Task: estimate the r2SCAN+rVV10 result for NaIrCl4 (C2/m).
Answer: mean atomic volume 22.1 Å³ per atom

Q: What does DFT-r2SCAN give for Y4ScIn2 (R-3m)?
A: The mean atomic volume is 28.6 Å³ per atom.

Task: estimate the r2SCAN+rVV10 result for BaAuScSe3 (P21/m).
Answer: mean atomic volume 25.3 Å³ per atom

Q: What does DFT-r2SCAN give for monoclinic Li2PbNpS4 (No. 10)?
A: The mean atomic volume is 22.0 Å³ per atom.

Q: What does DFT-r2SCAN give for Pt2Sb (C2/m)?
A: The mean atomic volume is 18.4 Å³ per atom.

Task: estimate the DFT-r2SCAN result for cubic NaPdH3 (No. 221).
Answer: mean atomic volume 9.2 Å³ per atom

Experiment gives SrSe (Fm-3m) a volume of 30.23 Å³/atom (diffraction).
Q: What does r2SCAN+rVV10 give for rhombohedral SrSe (No. 160)?
A: The mean atomic volume is 30.6 Å³ per atom.

Q: What does r2SCAN+rVV10 give for monoclinic Th2IrCl2 (No. 12)?
A: The mean atomic volume is 28.2 Å³ per atom.

Task: estimate the r2SCAN+rVV10 result for monoclinic NaTlCdCl4 (No. 11).
Answer: mean atomic volume 27.7 Å³ per atom

Q: What does DFT-r2SCAN give for tetragonal La2Rh3CuAs4 (No. 115)?
A: The mean atomic volume is 18.6 Å³ per atom.

Q: What does DFT-r2SCAN give for cubic MgNiSn (No. 216)?
A: The mean atomic volume is 18.6 Å³ per atom.

Task: estimate the r2SCAN+rVV10 result for Fr2KYAt6 (Fm-3m).
Answer: mean atomic volume 52.9 Å³ per atom

Q: What does DFT-r2SCAN give for rhombohedral ScNb2Fe9 (No. 166)?
A: The mean atomic volume is 13.6 Å³ per atom.

Task: estimate the r2SCAN+rVV10 result for rhombohedral CH3O3PPb (No. 148).
Answer: mean atomic volume 14.0 Å³ per atom

Task: estimate the r2SCAN+U result for orthorhombic Cs2Pu2F7 (No. 65).
Answer: mean atomic volume 21.5 Å³ per atom

Task: estimate the DFT-r2SCAN result for hexagonal Tb3Co11B4 (No. 191).
Answer: mean atomic volume 11.8 Å³ per atom

Task: estimate the DFT-r2SCAN result for Th4Sb3N4 (Amm2).
Answer: mean atomic volume 23.2 Å³ per atom

Q: What does DFT-r2SCAN give for Na2AgScF6 (R3)?
A: The mean atomic volume is 14.2 Å³ per atom.

Task: estimate the DFT-r2SCAN result for orthorhombic Y2ZnSnGe (No. 59).
Answer: mean atomic volume 24.4 Å³ per atom

Task: estimate the DFT-r2SCAN result for orthorhombic Ba2Ag5Al5 (No. 38).
Answer: mean atomic volume 22.1 Å³ per atom

Q: What does DFT-r2SCAN give for CaZr4Zn5 (P4/mmm)?
A: The mean atomic volume is 19.3 Å³ per atom.

Q: What does r2SCAN+rVV10 give for monoclinic K2SiS4 (No. 12)?
A: The mean atomic volume is 25.9 Å³ per atom.

Task: estimate the r2SCAN+rVV10 result for trigonal Na3AmBi2 (No. 164).
Answer: mean atomic volume 28.7 Å³ per atom

Q: What does r2SCAN+U give for double perovskite Sr2FeSbO6 (No. 14)?
A: The mean atomic volume is 12.5 Å³ per atom.

Q: What does r2SCAN+U give for Ba2Ta3WO12 (R-3m)?
A: The mean atomic volume is 15.6 Å³ per atom.

Q: What does DFT-r2SCAN give for tetragonal Np4PuS5 (No. 87)?
A: The mean atomic volume is 22.6 Å³ per atom.

Q: What does r2SCAN+U+rVV10 give for Ge2WF8 (P-1)?
A: The mean atomic volume is 14.8 Å³ per atom.

Q: What does DFT-r2SCAN give for monoclinic Ra2Cu(OH)6 (No. 14)?
A: The mean atomic volume is 11.6 Å³ per atom.

Q: What does DFT-r2SCAN give for cubic Rb2CdNpO6 (No. 225)?
A: The mean atomic volume is 15.6 Å³ per atom.

When InPH4O6 (Pbca) is measured, the volume is 9.69 Å³/atom (diffraction).
Task: estimate the DFT-r2SCAN result for monoclinic InPO4·2H2O.
Answer: mean atomic volume 10.3 Å³ per atom

Q: What does DFT-r2SCAN give for monoclinic Sr2Rh2Zn3 (No. 12)?
A: The mean atomic volume is 21.1 Å³ per atom.

Task: estimate the DFT-r2SCAN result for rhombohedral Cu2Au2Zn3 (No. 166).
Answer: mean atomic volume 14.3 Å³ per atom